Computed values

Experimentally, unstrained BN (hexagonal, AA' stacking, P63/mmc) has a highest zone-centre phonon of 1366 cm⁻¹ (Raman spectroscopy). Within PET-OMAD-S (machine-learned potential), wurtzite BN (biaxially strained by +1.2% in the (0001) plane) (remark: without LO-TO splitting) is found to have an ω_max(Γ) of 1106 cm⁻¹.
In the lab, unstrained BeO (wurtzite, P63mc) shows a band gap of 10.6 eV. Within GGA-PBEsol, β-BeO (biaxially strained by +1% in the (001) plane) is found to have a calculated minimum direct energy gap of 6.957 eV.
Within AM05, monoclinic Cs5RbBr6 in P2/m (at the lattice parameters of Cs5RbI6) is found to have an effective mass of electrons of 0.37 m_e.
Experimentally, AlSb (F-43m) has a highest zone-centre phonon of 319 cm⁻¹ (infrared reststrahlen reflectivity). wurtzite AlSb in P63mc was studied in LDA (remark: without LO-TO splitting), where its ω_max(Γ) equals 324 cm⁻¹.
A sheet of In3GaSe4 was studied in GGA-PBEsol (remark: doubtful), where its harmonic mean of the directional hole effective masses equals 7.691 m_e.
Within PET-OMAD-S (machine-learned potential), KAg2TaS4 in I-42m (remark: doubtful: it relaxed to a cell whose proportions differ from the given one's by over 8%) is found to have a formation energy per atom of -0.7 eV/atom.
Within PET-MAD-S 1.6 (machine-learned potential), orthorhombic HfZrTi2Si4 in Pmmm is found to have a lowest zone-center optical phonon frequency (negative if imaginary) of -56.54 cm⁻¹.
orthorhombic CuZnAlP2 in Pmmm was studied in MACE-MPA-0 (machine-learned potential) (remark: without LO-TO splitting), where its ω_max(Γ) equals 330 cm⁻¹.
cubic Ba3NP in Pm-3m (at the lattice parameters of Sr3NP) was studied in MACE-MPA-0 (machine-learned potential), where its polycrystalline P-wave velocity equals 4.522 km s⁻¹, its transverse wave speed cT in a polycrystalline solid equals 2.278 km s⁻¹ and its Debye temperature from elastic constants equals 256.1 K.
Experiment gives unstrained MgTe (β, wurtzite, P63mc) a static permittivity of 6.1. wurtzite MgTe in P63mc (-1.5% biaxial strain in the (10-10) plane) was studied in GGA-PBE, where its static dielectric constant ε0 equals 8.
trigonal GeSn3S3Se5 in P3m1 was studied in rev-vdW-DF2 (remark: doubtful: the gap is so narrow that the bands may be crossed or inverted), where its calculated band-gap energy equals 0.1 eV.
trigonal Zn4SeTe3 in P3m1 was studied in GGA-PBEsol (remark: without LO-TO splitting), where its ω_max(Γ) equals 221 cm⁻¹.
TaNbP2 in P-6m2 (at 8 GPa) was studied in r²SCAN, where its cell parameter a equals 3.273 Å, its unit-cell edge length c equals 6.601 Å, its mass density equals 9.104 g/cm3, its nearest-neighbor distance averaged over all atoms equals 2.508 Å, its shortest P–neighbor distance in the first coordination shell equals 2.507 Å and its distance from P to its farthest first-shell neighbor equals 2.510 Å.
α-LiAlO2 in R-3m (ε_biax = +1% in the (0001) plane, all other strains zero) was studied in WC (remark: without LO-TO splitting), where its ω_max(Γ) equals 712 cm⁻¹.
Within LDA, tetragonal Ba3RuTi2O9 in P4/mmm (remark: doubtful) is found to have a DOS within ~0.4 eV of EF of 0.251 states/eV per atom and a max. atomic spin moment ms of 0.002 μB.
Within GGA-PBE, CoCuIn3 in P3m1 (+2% biaxial strain in the (11-20) plane) is found to have an out-of-plane strain ε⊥ for the (11-20) orientation of -1.747 %.
Measurements on AgTlTe (Pnma) find a volume of 27.63 Å³/atom (diffraction). orthorhombic AgTlTe in Pnma was studied in MACE-MPA-0 (machine-learned potential), where its average volume per atom equals 29 Å^3/atom.
Measurements on InAs (F-43m) find a volume of 27.79 Å³/atom (diffraction). Within LDA, wurtzite InAs in P63mc is found to have an average volume per atom of 27 Å^3/atom.
Within WC, trigonal Ga2AlSb3 in P3m1 is found to have a calculated band-gap energy of 0.2 eV.
Within PET-MAD-S 1.6 (machine-learned potential), Cd2SeTe in R-3m (on the lattice of Sn2SeTe) is found to have a lowest zone-center optical phonon frequency (negative if imaginary) of -68.48 cm⁻¹.
rhombohedral Na2TaNbO6 in R-3 was studied in HSE06@PBE, where its calculated minimum direct energy gap equals 4.229 eV.
orthorhombic TaNb4N5 in Amm2 (biaxially strained by +2.25% in the (001) plane) was studied in GGA-PBEsol, where its DOS within ~0.2 eV of EF equals 0.081 states/eV per atom and its average of the two in-plane principal stresses (tension taken as positive) equals 15.90 GPa.
Within GGA-PBE, tetragonal CrVO4 in I4_1md (shear strain of +1.5% between the [100] and [001] directions) is found to have a net spin moment of 0.5 Bohr magnetons per atom.
Within LDA, Pb2SnTiO6 in P4/mmm is found to have a formation energy per atom of -2.1 eV/atom.
GeSi3 in Pm (-4.5% biaxial strain in the (001) plane) was studied in Tersoff (force field), where its average volume per atom equals 19 Å^3/atom.
WNiP8 in P-31c was studied in GGA-PBE, where its max. atomic spin moment ms equals 0.000 μB.
Within PBE+D3(BJ), hexagonal W3ReS4Se4 in P-6m2 is found to have a net spin moment of 0.0 Bohr magnetons per atom.
NbMoO5 in Amm2 (-2.4% biaxial strain in the (001) plane) was studied in GGA-PBEsol, where its cell parameter a equals 3.704 Å, its lattice parameter b equals 3.739 Å, its unit-cell edge length c equals 13.18 Å, its mass density equals 4.891 g/cm3, its nearest-neighbor distance averaged over all atoms equals 1.865 Å and its shortest Nb–neighbor distance in the first coordination shell equals 1.797 Å.
Within GGA-PBEsol, monoclinic PdAu4 in C2/m (biaxially strained by -3% in the (010) plane) is found to have a distance from Pd to its farthest first-shell neighbor of 3.065 Å and an out-of-plane strain ε⊥ for the (010) orientation of 5.495 %.
Within GGA-PBEsol, monoclinic Hf2ZrTiO8 in P2 (uniaxially strained by +1.6% along [001]) is found to have a total energy per atom referenced to zero strain of 0.898 meV per atom and a uniaxial stress (+ tensile, − compressive) of 1.368 GPa.
Within GGA-PBEsol, GeZr2SnO8 in Amm2 is found to have a formation energy per atom of -2.5 eV/atom.
tetragonal BeGeP2 in I-42d (uniaxially strained by +3% along [001]) was studied in PET-OMat-S (machine-learned potential), where its average volume per atom equals 18 Å^3/atom.